{"formula": "magnesium zinc oxide Mg3ZnO4", "sg": "P4/mmm, tetragonal", "case": "-3% uniaxial strain along [100]", "xc": "PET-MAD-S 1.6 (machine-learned potential)", "V/N [Å^3/atom]": 9.2}
{"formula": "copper (Cu)", "sg": "Fm-3m, cubic", "xc": "DFT (LDA)", "V/N [Å^3/atom]": 10.9, "experimental value": "volume = 11.83 Å³/atom (diffraction)"}
{"formula": "cerium copper germanide CeCuGe", "sg": "P6_3/mmc, hexagonal", "xc": "hybrid DFT (HSE06)", "V/N [Å^3/atom]": 21.5, "experimental value": "volume = 21.15 Å³/atom (diffraction)"}
{"formula": "Fe-Ga compound Fe7Ga", "sg": "I4/mmm, tetragonal", "case": "+1.5% biaxial strain in the (110) plane", "xc": "DFT-PBEsol", "V/N [Å^3/atom]": 11.4}
{"formula": "BaSr2ZnSi2O8", "sg": "P-3m1", "xc": "MACE-MPA-0 (machine-learned potential)", "V/N [Å^3/atom]": 13.7}
{"formula": "Ta-Pt compound TaPt8", "sg": "I4/mmm, tetragonal", "case": "-1.6% uniaxial strain along [100]", "xc": "DFT (r2SCAN)", "V/N [Å^3/atom]": 15.3}
{"formula": "Rh-Sn-Pb compound Rh2SnPb3", "sg": "Pn-3m, cubic", "xc": "DFT (r2SCAN)", "V/N [Å^3/atom]": 23.5}
{"formula": "Ta5Cu", "sg": "P4/mmm", "xc": "DFT (r2SCAN)", "V/N [Å^3/atom]": 17.0}